DFT results

We ran r2SCAN meta-GGA on monoclinic lithium iridate (No. 15) and found that its shear modulus of elasticity is 74.5 GPa, its elastic modulus is 189 GPa, its lateral contraction ratio ν is 0.27, its density ρ is 7.94 g cm⁻³, its inverse volume compressibility is 135 GPa and its A^U is 0.39. Experiment gives Li2IrO3 (C2/m) a bulk modulus of 106 GPa (single crystal, synchrotron single-crystal XRD to 3.8 GPa).